Calculated properties

r2SCAN meta-GGA run on Fe3Si (space group No. 221) finished: maximum on-site magnetic moment = 2.65 Bohr magnetons, J_s = 1.90 T, magnitude of the spin polarisation of the Fermi-level density of states = 5 %, energy of the lowest non-ferromagnetic order relative to the ferromagnetic state = 131 meV per magnetic atom; vs observed: Fe3Si (Fm-3m): ordered moment 1.2 μB (for Fe), saturation magnetisation 1.24 T
r2SCAN meta-GGA run on Nb2In7C (space group No. 166) finished: mass density = 7.57 g/cc, cohesive energy per atom = 3.93 eV atom⁻¹, density of states at the Fermi energy = 0.33 per eV per atom
r²SCAN+rVV10 run on Pb2O(SO4) (space group C2/m) finished: average volume per atom = 15.3 Å3/atom; vs observed: volume 15.39 Å³/atom (diffraction)
r2SCAN meta-GGA run on LiPt2Ag2 (space group R-3m) finished: electron-phonon resistivity at 300 K = 4.5 micro-ohm cm